Simulation summary

Experiment gives YCl3 (C2/m) a volume of 31.05 Å³/atom (diffraction). At the r2SCAN+rVV10 level, yttrium(III) chloride in P63/m, hexagonal shows a volume of 23.5 A^3/atom. At the r2SCAN meta-GGA level, FeGeS in P21/c, monoclinic shows a volume of 14.0 A^3/atom. According to r2SCAN+D4, LuCuSe2 in Pnma, orthorhombic has a volume of 22.1 A^3/atom. At the r2SCAN+rVV10 level, Zr5NiIn2 in I4/mcm shows a volume of 21.1 A^3/atom.